Computed values

## Ga2ZnMgSr (space group I-4m2), under 3 GPa
HSE06 results
remark: without LO-TO splitting
maximum zone-center phonon frequency (no LO-TO splitting): 260 cm-1

## NbNi3Si4 (space group R3)
PBEsol results
lowest ω_opt(Γ) (< 0 if imaginary): 121.4 cm-1

## AgInC4N4 (space group P-43m)
PBEsol results
lowest ω_opt(Γ) (< 0 if imaginary): 41.12 cm-1
one-third of the trace of the high-frequency dielectric tensor: 2.337
static refractive index n(0) averaged over directions: 1.529
birefringence (ne − no): 0.000

## CsNdO2 (space group R-3m), at 8 GPa
r2SCAN results
average volume per atom: 18 Å³/atom
lab value: CsNdO2 (P63/mmc) at ambient pressure: volume 20.03 Å³/atom (diffraction)

## Co4N (space group Pm-3m), +3% biaxial strain in the (111) plane
SevenNet-0 (machine-learned potential) results
remark: without LO-TO splitting
maximum zone-center phonon frequency (no LO-TO splitting): 368 cm-1

## MnP-type NiSi, (001) in-plane biaxial strain of +4.5%
HSE12s results
remark: doubtful: it relaxed to a cell whose proportions differ from the given one's by over 8%
computed energy gap: 0.0 eV
lab value: unstrained NiSi (Pnma): band gap 0 eV (a metal, no gap)

## SrSc2HfO6 (space group R3)
HISS results
remark: without LO-TO splitting
maximum zone-center phonon frequency (no LO-TO splitting): 703 cm-1

## Mo2Ti2Se5Te3 (space group P3m1)
revTPSS results
remark: doubtful: it includes the strain energy of another functional's geometry
formation energy: -0.7 eV per atom

## ZnLa2Ca (space group P4/mmm), (100) in-plane biaxial strain of +1.6%
PBEsol results
lowest ω_opt(Γ) (< 0 if imaginary): 73.39 cm-1

## Sc4TiVPt6 (space group C2/m)
PBEsol results
remark: without LO-TO splitting
maximum zone-center phonon frequency (no LO-TO splitting): 293 cm-1

## Au4Cr (space group C2/m)
HSE06 results
average volume per atom: 17 Å³/atom

## Pd2YMg2 (space group I4/mmm)
LDA results
DOS near EF (about ±0.2 eV): 0.482 states/eV per atom